DFT results

1. α-neodymium metaborate: HSE06 hybrid DFT (remark: 4f levels left out) theoretical min. direct gap 7.45 eV, theoretical band gap with SOC 7.37 eV
2. AgInSiS4 in I-4: HSE06 hybrid DFT theoretical min. direct gap 3.25 eV, theoretical band gap with SOC 2.90 eV
3. La4O4Se3 in Amm2: HSE06 hybrid DFT theoretical min. direct gap 2.01 eV [expt.: optical gap = 1.9 eV (roughly, at an unstated temperature, by diffuse reflectance)]
4. CoAsS (cobalt arsenide sulfide) in Pca2$_1$: HSE06 hybrid DFT theoretical min. direct gap 2.13 eV